{"compound": "ordered InSb0.5As0.5", "space_group": "#46", "method": "DFT-PBE", "remark": "doubtful: it includes the strain energy of another functional's geometry", "E_form [eV atom⁻¹]": -0.15}
{"compound": "rocksalt stannous selenide", "method": "DFT (LDA)", "V/N [Å³/atom]": 25.5, "expt.": "volume 27.27 Å³/atom (diffraction)"}
{"compound": "Sn2Si3CGe4", "space_group": "#160", "system": "at p = 6 GPa", "method": "vdW-DF", "density of electronic states g(E) within roughly 0.2 eV on either side of the Fermi level [states/eV per atom]": 0.111}
{"compound": "Y2Si3N4O3", "space_group": "P-421m", "method": "DFT-PBE", "lattice parameter along the a axis [angstrom]": 7.639, "c-axis lattice parameter [angstrom]": 4.940, "mass density [g/cm^3]": 4.218, "mean nearest-neighbour (NN) spacing [angstrom]": 1.804, "expt.": "a = 7.59, c = 4.92 Å"}
{"compound": "SnZr2GeO8", "space_group": "Pmm2", "method": "DFT-PBEsol", "CBM effective mass [m_0]": 0.29}
{"compound": "HfTi2VO8", "space_group": "Cmm2", "method": "revPBE", "remark": "doubtful", "density of electronic states g(E) within roughly 0.4 eV on either side of the Fermi level [states/eV per atom]": 0.245, "degree of spin polarisation around EF [%]": 97.24}
{"compound": "NbW4MoC6", "space_group": "#187", "method": "PET-MAD-S 1.6 (machine-learned potential)", "lowest Γ-point phonon frequency excluding acoustic modes (imaginary reported as negative) [cm^-1]": 64.15}
{"compound": "AlB2N2P", "space_group": "#44", "system": "under biaxial strain of -2.4% in the (001) plane", "method": "DFT-PBEsol", "lattice parameter along the a axis [angstrom]": 2.497, "lattice parameter b [angstrom]": 4.117, "c-axis lattice parameter [angstrom]": 14.65, "mass density [g/cm^3]": 2.372, "mean nearest-neighbour (NN) spacing [angstrom]": 1.587, "smallest first-neighbour distance of aluminum [angstrom]": 1.858}